BaSrHf₂O₆ [P4/mmm, tetragonal] / GGA-PBEsol / average electron effective mass 0.45 m₀
MgZnSc₄N₄F₄ [F4̄3m, cubic] / GGA-PBEsol (remark: doubtful: it includes the strain energy of another functional's geometry) / enthalpy of formation -2.16 eV atom⁻¹
Mg5ZnP2BiAs [Amm2] / GGA-PBEsol (remark: doubtful) / volume 23.4 Å^3/atom
Fe₂Co₂PtNi [P4/mmm, tetragonal] / AM05 (remark: doubtful: it includes the strain energy of another functional's geometry) / enthalpy of formation 0.04 eV atom⁻¹
GaLuO3 [R-3] / GGA-PBEsol / average electron effective mass 0.32 m₀
SnGeTe₂ [P4/mmm, tetragonal] / GGA-PBE / enthalpy of formation -0.16 eV atom⁻¹
cubic V₃Si / GGA-PBEsol (remark: doubtful: the average over energy may be far from the value at the Fermi level itself, and can even change the other way) / DOS within ~0.2 eV of EF 1.509 states/eV per atom
CuPt-ordered GaAlAs₂, (0001) biaxial strain, ε = +3.6% / SevenNet-0 (machine-learned potential) / volume 24.8 Å^3/atom
Al₃PAs₂ [P3m1, trigonal] / r²SCAN / bulk modulus 80 GPa
BiTiAl₂O₆ [R3, rhombohedral] / GGA-PBE / volume 10.6 Å^3/atom
Zn₃WS₆ [Fm3̄m, cubic] / DFT-LDA (remark: doubtful) / DOS within ~0.2 eV of EF 0.836 states/eV per atom
Hf2CoPt3Si4 [P-4m2], +4.5% biaxial strain in the (001) plane, other dimensions held / GGA-PBE / net spin moment 0.10 μB/atom
ScBi₂FeO₆ [R3, rhombohedral], (0001) biaxial strain, ε = -2.4% / GGA-PBEsol / unit-cell parameter a 5.508 Å / c-axis lattice parameter 14.40 Å / crystal density 8.091 g/cm³ / nearest-neighbor distance averaged over all atoms 2.047 Å / min. Sc–1NN distance 2.017 Å / longest Sc bond length in the first coordination shell 2.164 Å
fluorite-type PtGa₂ / DFT-LDA / DOS within ~0.2 eV of EF 0.372 states/eV per atom / mean Fermi velocity ⟨vF⟩ 10.77 10⁵ m/s
TaNbC₂ [P6̄, hexagonal], (0001) biaxial strain, ε = -1.6% / GGA-PBEsol / DOS within ~0.4 eV of EF 0.511 states/eV per atom / strain energy Es 7.722 meV atom⁻¹ / ⟨σ∥⟩ (tension positive) -7.002 GPa
Ru₂RhNi [P2/m, monoclinic], 5 GPa / GGA-PBEsol / volume 12.6 Å^3/atom
FeSi [Fm3̄m, cubic] / GGA-PBEsol (remark: not the ground state) / computed E_gap 0.00 eV; vs experiment: FeSi (B20 cubic chiral, P213): band gap 0.06 eV (single crystal, electrical resistivity)
NaLi₇O₄ [Cm, monoclinic], (010) biaxial strain, ε = +0.5% / GGA-PBEsol (remark: doubtful) / directional harmonic mean hole mass ⟨1/mh*⟩⁻¹ 2.385 m₀
Ta₂TiW₂C₅ [C2/m, monoclinic] / DFT-LDA / enthalpy of formation -0.51 eV atom⁻¹
SrNiV₃O₈ [R3̄m, rhombohedral] / r²SCAN / net spin moment 0.39 μB/atom
Al₆PAs₃Sb₂ [Cm, monoclinic] / PET-OMAD-S (machine-learned potential) / bulk modulus 63 GPa
Hf₂Zr₂GeO₁₀ [R3̄m, rhombohedral] / MACE-MPA-0 (machine-learned potential) / C44 165.2 GPa / Poisson's ratio νH in the Hill approximation 0.330 / polycrystalline longitudinal sound velocity 6.657 km s⁻¹ / vt (polycrystal) 3.350 km s⁻¹ / Debye temperature (elastic) 506.0 K
SnSiO₄ [Cc, monoclinic] / GGA-PBE / computed E_gap 2.80 eV
CaRuO2Se [P4/mmm], at 15 GPa / GGA-PBE / computed E_gap 0.00 eV